First-principles data

AlIn2SbAs2(11-20) slab in P3m1, 4.4 Å thick film by HSE06 -> CBM depth below vacuum 3.43 eV
SnSe2, Bi incorporated on the Sn sublattice in a sheet, 8.33% Bi doping by HSE03 -> CBM depth below vacuum 6.25 eV
Sb2Te3 in R-3m, sheet, 1 layer by HSE06+D3(BJ) -> CBM depth below vacuum 4.08 eV
SnGeSb4Te8 in Cm, nanosheet, 1L by HSE06@PBE (remark: doubtful) -> CBM depth below vacuum 4.24 eV
antifluorite K2Se(111) slab, 4.3 Å thick film by PBE -> CBM depth below vacuum 1.31 eV
GeSiO4(110) slab in I41md, 8.6 Å thick film by PBE0 -> CBM depth below vacuum 4.49 eV
AlGa2As3(100) slab in Imm2, 6.0 Å thick film by LDA -> CBM depth below vacuum 5.08 eV
AlInHgO4(11-20) slab in R3m, 6.7 Å thick film by PBE -> CBM depth below vacuum 4.95 eV
BiBe2I(11-20) slab in P3m1, 8.2 Å thick film by HSE06+D3(BJ) (remark: doubtful: the cells may differ in a second way, such as a distortion that only some of them made, so their differences needn't come from the stated change) -> CBM depth below vacuum 3.51 eV
AlGa4P5(100) slab in Imm2, 7.8 Å thick film by HSE06@PBE -> CBM depth below vacuum 3.89 eV
zinc-blende CdS in F-43m, (110) surface, 8.3 Å film by LDA -> CBM depth below vacuum 4.66 eV [experiment: CdS (P63mc): electron affinity 4.8 eV (single crystal, photoemission)]
scrutinyite-type SnO2(001) slab, 10.5 Å thick film by r2SCAN -> CBM depth below vacuum 6.40 eV [experiment: SnO2 (rutile, P42/mnm): electron affinity 4.5 eV (approximate, from conduction band minimum versus vacuum)]